Task: estimate the r²SCAN result for Cd1 Mg1 S2 Se2 Zn2 [C2, #5] (biaxial ε∥ = -1.5%, (001) plane).
Answer: volume 23 Å³/atom

Q: What does GGA-PBEsol give for Lu1 Na1 Po1 Te1 [R-3m, #166] (SL with (m, n) = (2, 2))?
A: The volume is 31 Å³/atom.

Q: What does HSE give for PdCo8 [I4/mmm] (remark: doubtful: it relaxed to a cell whose proportions differ from the given one's by over 8%)?
A: The volume is 12 Å³/atom.

Task: estimate the LDA result for Cu1 Ge3 La1 [I4mm, #107].
Answer: volume 19 Å³/atom

Q: What does GGA-PBEsol give for lithium oxide [Fm-3m, #225] (biaxial ε∥ = -3%, (110) plane)?
A: The volume is 8 Å³/atom.
As measured, unstrained Li2O (Fm-3m) has a volume of 8.19 Å³/atom (diffraction).

Task: estimate the r2SCAN+SOC result for Co1 La1 P1 [I4_1md, #109] (biaxial ε∥ = -1.6%, (001) plane).
Answer: volume 18 Å³/atom

Q: What does HISS give for Sc4HfTiIn6 [I4/mmm]?
A: The volume is 22 Å³/atom.

Task: estimate the GGA-PBEsol result for C1 N4 Zr5 [P-6m2, #187].
Answer: volume 12 Å³/atom

Task: estimate the HSE result for Ge5 Sn1 [Imm2, #44] (biaxial ε∥ = +1.5%, (010) plane).
Answer: volume 25 Å³/atom

Q: What does PET-OMat-S+D3(BJ) (machine-learned potential) give for Ag2CO3 [P21/m]?
A: The volume is 13 Å³/atom.
Experiment gives it a volume of 12.57 Å³/atom (diffraction).

Task: estimate the BEEF-vdW result for Bi3 Hf4 Sb3 Sn2 [Fmm2, #42].
Answer: volume 26 Å³/atom

Task: estimate the MACE-MPA-0 (machine-learned potential) result for scheelite-type calcium molybdate.
Answer: volume 14 Å³/atom
Measurements on CaMoO4 (I41/a) find a volume of 12.99 Å³/atom (298 K, diffraction).

Task: estimate the OFR2 result for Li3 O4 U1 [I4/mmm, #139] (+2% axial strain in the [100] direction).
Answer: volume 10 Å³/atom

Task: estimate the r2SCAN+SOC result for Nb5 Ru2 Ta1 [I4/mmm, #139].
Answer: volume 17 Å³/atom

Task: estimate the LDA result for Ag1 Au1 Mg2 [Fm-3m, #225].
Answer: volume 17 Å³/atom

Task: estimate the LDA result for Ba3 Ge1 O1 [Pm-3m, #221].
Answer: volume 29 Å³/atom

Task: estimate the LDA result for Fe3 Mo1 Si2 [P4/mmm, #123] (+0.8% axial strain in the [001] direction).
Answer: volume 11 Å³/atom

Q: What does HSE give for H4 Pt1 Sr2 [I4/mmm, #139] (biaxial ε∥ = +2%, (001) plane)?
A: The volume is 15 Å³/atom.

Task: estimate the r²SCAN result for Ca3 Ga2 O6 [I4/mmm, #139] (at a pressure of 9 GPa).
Answer: volume 12 Å³/atom

Q: What does GGA-PBEsol give for C3 Ga4 [R-3m, #166]?
A: The volume is 12 Å³/atom.

Q: What does N12 give for Cu2 Ga2 S1 Te3 [C2, #5] (biaxial ε∥ = +1%, (001) plane)?
A: The volume is 25 Å³/atom.

Task: estimate the r²SCAN result for Ba1 O6 Sr2 Zn3 [C2, #5] (at a pressure of 4.5 GPa).
Answer: volume 15 Å³/atom

Q: What does GGA-PBEsol give for HfZr2N3 [P-6m2]?
A: The volume is 12 Å³/atom.

Task: estimate the GGA-PBEsol result for Al5As2Sb3 [R-3m].
Answer: volume 21 Å³/atom